Compound	Symmetry	System	expt.	Functional	Remark	Result
trigonal Hf$_{3}$Ta$_{2}$NbC$_{6}$	P$\bar{3}$m1	neutral Hf vacancy (V$_\text{Hf}$) (site 1 of 2), 36-atom cell, from the pure elements	-	HSE06	doubtful: it includes the strain energy of another functional's geometry	defect formation enthalpy ΔH$_{f}$ 7.05 eV
(110) tetragonal Y$_{4}$AgAl$_{3}$ surface	P4/mmm	12.6 Å film	-	r2SCAN	-	mean nearest-neighbour (NN) spacing 3.065 Å; z$_{max}$ − z$_{min}$ of the slab's atomic positions 10.51 Å; shortest interatomic distance 2.962 Å
tetragonal CaMg$_{4}$Au$_{2}$	P4$_{2}$/mnm	-	-	PBEsol	-	compression modulus 54 GPa
trigonal Li$_{2}$SrO$_{2}$	P$\bar{3}$m1	-	-	PBEsol	-	compression modulus 84 GPa
Sr2IrGa2	C2/m	(010) surface, 6.5 Å film	-	HISS	-	electron work function 3.30 eV
monoclinic GaAlSe$_{3}$	C2/m	-	-	r²SCAN+D3(BJ)	doubtful	m$_{e}$* 0.21 m_0
tetragonal SrCaTi$_{2}$N$_{4}$	P4mm	neutral Sr self-interstitial (Sr$_\text{i}$), 32-atom cell	-	PBEsol0	-	calculated gap between the highest occupied and lowest unoccupied levels 0.000 eV
MgBi2O6	P42/mnm	As substituting for Bi, 12.5% As	undoped MgBi2O6 (P42/mnm): band gap 1.8 eV (powder, optical band gap)	HSE06	-	calculated largest eigenvalue gap in the neighborhood of the Fermi level 1.185 eV; calculated gap between the highest occupied and lowest unoccupied levels 1.185 eV
monoclinic Cu$_{2}$CdSnSe$_{3}$Te	Cm	-	-	MACE-MPA-0 (machine-learned potential)	-	E$_{f}$ -0.34 eV per atom
orthorhombic-I HfO2	Pbca	(010) surface, 15.0 Å film	-	PET-OMAD-S (machine-learned potential)	-	surface energy γ 1.93 J m-2
triclinic InNH$_{5}$OF$_{4}$	P$\bar{1}$	neutral H vacancy (V$_\text{H}$) (site 3 of 5), 24-atom cell	-	PBEsol+SOC	-	total spin magnetic moment of the cell 1 μ_B; largest local magnetic moment (spin contribution) 0.574 μ_B; magnitude of the largest atomic orbital magnetic moment 0.000 μ_B
(110) tetragonal Ta$_{8}$Cr surface	I4/mmm	20.6 Å film	-	vdW-DF3-opt2	-	mean density of states in a window of roughly ±0.2 eV centred on E$_{F}$ 1.288 states/eV per atom
cubic TaRuCoAl	F$\bar{4}$3m	-	-	HSE06	-	mean density of states in a window of roughly ±0.4 eV centred on E$_{F}$ 0.255 states/eV per atom; spin polarisation of the electronic states near the Fermi level 99.27 %; largest local magnetic moment (spin contribution) 1.525 μ_B
trigonal Cu$_{2}$Al$_{3}$	P$\bar{3}$m1	-	-	r2SCAN	-	average volume per atom 14.5 A^3/atom
Fe6CoGe	R-3m	neutral Co vacancy, 32-atom cell, from the pure elements	-	PET-OMat-S (machine-learned potential)	-	defect formation enthalpy ΔH$_{f}$ 2.20 eV
cubic BaSi$_{2}$ (barium disilicide)	P4$_{3}$32	-	BaSi2 (Pnma): smallest direct gap 1.39 eV (film, 500 nm, 295 K, direct absorption edge from photocurrent spectrum)	sX-LDA	doubtful: the gap is so narrow that the bands may be crossed or inverted	calculated smallest direct gap 0.092 eV
Ti4FeRh	P4/mmm	(101) surface, 8.6 Å film	-	HSE06	-	calculated band gap E$_{g}$ 0.00 eV
monoclinic VMoAs$_{4}$	Cm	-	-	r2SCAN	-	mean density of states in a window of roughly ±0.2 eV centred on E$_{F}$ 0.496 states/eV per atom
TiNi2CuAl2	Amm2	neutral Al vacancy (next to 4 Al, 2 Cu, 6 Ni and 2 Ti), 24-atom cell	-	r2SCAN	-	mean density of states in a window of roughly ±0.4 eV centred on E$_{F}$ 0.605 states/eV per atom
tetragonal TiTaGe	I4/mmm	Ta-site Nb (Nb$_\text{Ta}$), 1 in 10	-	r2SCAN	-	mean density of states in a window of roughly ±0.4 eV centred on E$_{F}$ 0.571 states/eV per atom
monoclinic Ga$_{4}$Al$_{2}$P$_{3}$Sb$_{3}$	Pm	-	-	SOGGA	-	calculated gap between the highest occupied and lowest unoccupied levels 0.041 eV
HfTaNb	P3m1	-	HfTaNb (alloy, Im-3m): Debye temperature 189 K (calorimetric, relaxation calorimetry)	PBEsol	-	θ$_{D}$ from the mean sound velocity 238.2 K
cubic NbCo$_{4}$Ni	F$\bar{4}$3m	Nb-site Hf (Hf$_\text{Nb}$), 1 in 4	-	r²SCAN+rVV10	doubtful	total spin magnetic moment of the cell 25.1 μ_B
(010) orthorhombic SrCaZnAs$_{2}$ surface	Cmc2$_{1}$	8.2 Å film	-	HSE06	-	mean nearest-neighbour (NN) spacing 2.724 Å; z$_{max}$ − z$_{min}$ of the slab's atomic positions 6.293 Å; shortest interatomic distance 2.485 Å
rhombohedral MgPb$_{3}$S$_{3}$Se	R3m	neutral Pb vacancy (V$_\text{Pb}$) (site 2 of 3), 32-atom cell	-	HSE06	-	calculated largest eigenvalue gap in the neighborhood of the Fermi level 0.822 eV; calculated gap between the highest occupied and lowest unoccupied levels 0.000 eV
tetragonal Rb$_{2}$PdH$_{2}$	I4/mmm	-	-	PET-OMat-S (machine-learned potential)	-	G$_{Hill}$ 7.73 GPa; Hill-averaged Young's modulus 19.47 GPa; elastic constant C$_{11}$ 27.53 GPa; elastic constant C$_{12}$ 8.43 GPa; elastic constant C$_{13}$ 5.11 GPa; elastic constant C$_{33}$ 29.22 GPa
orthorhombic BaZnO$_{2}$ (barium zincate)	Pna2$_{1}$	(010)-oriented surface, 11.0 Å film	-	optB88-vdW	-	electron affinity (EA) 1.85 eV
Heusler HfCu$_{2}$Al	-	neutral Al vacancy (V$_\text{Al}$), 32-atom cell, from the pure elements	-	r²SCAN+SOC	doubtful: it includes the strain energy of another functional's geometry	defect formation enthalpy ΔH$_{f}$ 3.04 eV
triclinic Zr$_{3}$Nb$_{5}$C$_{4}$N$_{4}$	P1	neutral N vacancy (V$_\text{N}$) (site 1 of 4), 32-atom cell, from the pure elements	-	HSE06	doubtful: it includes the strain energy of another functional's geometry	defect formation enthalpy ΔH$_{f}$ 2.46 eV
Heusler FeCo$_{2}$Ge	Fm$\bar{3}$m	Co-site Mo (Mo$_\text{Co}$), 1 in 16	-	r2SCAN	-	substitution energy 1.13 eV
(11$\bar{2}$0) hexagonal gadolinium oxide surface	-	3.7 Å film	-	PBEsol	-	magnetization M 2.80 μB per atom
rhombohedral Ga$_{3}$Al$_{5}$P$_{4}$As$_{4}$	R3m	neutral Al-on-Ga antisite (Al$_\text{Ga}$) (next to 1 As and 3 P), 48-atom cell	-	B3LYP	-	calculated largest eigenvalue gap in the neighborhood of the Fermi level 2.322 eV; calculated gap between the highest occupied and lowest unoccupied levels 2.322 eV